Computed values

Experimentally, unstrained VSb2 (CuAl2 type (C16), I4/mcm) has a = 6.54, c = 5.62 Å. According to r²SCAN, VSb₂ [I4/mcm] ((110)-plane biaxial strain: -1%) has an a of 6.552 Å, a length of lattice vector c of 5.521 Å, a density of 8.252 g/cc, an average distance from each atom to its closest neighbor of 2.809 Å, a minimum first-shell coordination distance d_min of V of 2.760 Å and a first-shell V bond distance (max.) of 2.845 Å.

When unstrained TiO2 (rutile, P42/mnm) is measured, the highest zone-centre phonon is 826 cm⁻¹ (B2g, highest Raman-active mode). At the PBEsol level, brookite (TiO₂) (under +2.25% shear between [100] and [001]) (remark: without LO-TO splitting) shows a highest optical phonon frequency at Γ of 844 cm⁻¹.

At the PBEsol level, BeHg3Te3S [R3m] shows a cell volume per atom of 29 Å^3/atom.

According to HSE06, RhNiCuIn [F-43m] has a cell volume per atom of 14 Å^3/atom.

Experiment gives InAs (F-43m) a highest zone-centre phonon of 214.8 cm⁻¹. According to r²SCAN+rVV10, InAs [P4/nmm] (remark: without LO-TO splitting) has a highest optical phonon frequency at Γ of 190 cm⁻¹.

According to HSE06+D3, SnH4 [C2/c] (at 3 GPa) has a first-shell H bond distance (max.) of 1.700 Å and a ΔV/V_0 of -30.29 %.

At the HSE06 level, ErRh2PtB [P4/mmm] shows a calculated VBM–CBM gap of 0.0 eV.

At the PBEsol level, TiMoC [Cm] shows a density of electronic states g(E) within roughly 0.2 eV on either side of the Fermi level of 0.495 states/eV per atom, a VRH shear modulus G of 128.7 GPa, an E_VRH of 330.5 GPa, an isotropic Poisson ratio (VRH) of 0.284, a v_L (polycrystal) of 7.799 km/s and a shear sound speed (polycrystalline) of 4.282 km/s.

At the PBEsol level, RbCdClBr₂ [P2₁/m] shows a cell volume per atom of 32 Å^3/atom.

According to r²SCAN+D3(BJ), ordered AuBr₀.₅I₀.₅ [P-42₁m] has an a of 4.243 Å, a length of lattice vector c of 13.26 Å, a density of 8.358 g/cc, an average distance from each atom to its closest neighbor of 2.519 Å, a minimum first-shell coordination distance d_min of Au of 2.488 Å and a first-shell Au bond distance (max.) of 2.612 Å.

According to r²SCAN, BaLuO₆I [P312] has a conduction-band effective mass of 0.58 m0.

At the EAM (force field) level, Ta4WMo [Amm2] shows a cell volume per atom of 17 Å^3/atom.